formula  space group  system  functional  remark  result  lab value
Mg22SnTe24  P-42m  -  hybrid DFT (HSE06)  -  theoretical band gap 1.96 eV  -
alpha-bismuth triborate  -  -  DFT (r2SCAN)  -  self-trapping energy E_ST of a hole 0.52 eV; energy of the self-trapped hole level above the valence band maximum 2.01 eV  -
Hf4TeSe7  P3m1  -  r²SCAN+rVV10  -  magnetic moment per atom 0.00 μ_B/atom  -
ZrTl  #63  (001)-oriented surface  DFT (r2SCAN)  -  γ_surf 1.01 J m-2  -
lead sulfide (PbS)  #187  -  DFT (r2SCAN)  -  E_form -0.61 eV per atom  PbS (Fm-3m): formation enthalpy = -100.42 kJ/mol (298.15 K)
Ba2CdZrO5  #46  ion: Cu, by: interstitial, directions: 1  r²SCAN (on a learned potential's structures, which DFT didn't relax again where its forces were small, with any size correction from that potential's own relaxations)  here with no correction for the supercell's size  E_m (Cu_i, lowest-barrier path) 0.86 eV  -
UB6O12  R-3  -  DFT (r2SCAN)  -  B_0 42 GPa  -
NaNi2CoO6  #10  (001)-oriented surface, no spin  r²SCAN+U+rVV10  -  γ_surf 0.26 J m-2  -
Co4GeAs3  Pm  -  DFT (r2SCAN)  the magnetic order is undecided  magnetic moment per atom 0.06 μ_B/atom  -
bismuth titanate (Bi4Ti3O12)  #220  -  hybrid DFT (HSE06)  -  theoretical band gap 5.06 eV  Bi4Ti3O12 (orthorhombic layered perovskite (Aurivillius), Aea2): band gap = 3.33 eV (powder, UV-vis diffuse reflectance spectroscopy)
alpha-niobium oxyphosphate  -  -  rev-vdW-DF2  -  density ρ 4.01 g/cm³; energy above the convex hull of competing phases -43 meV per atom  -
VWSb  #139  -  DFT (r2SCAN)  -  mean atomic volume 19.6 Å3/atom  -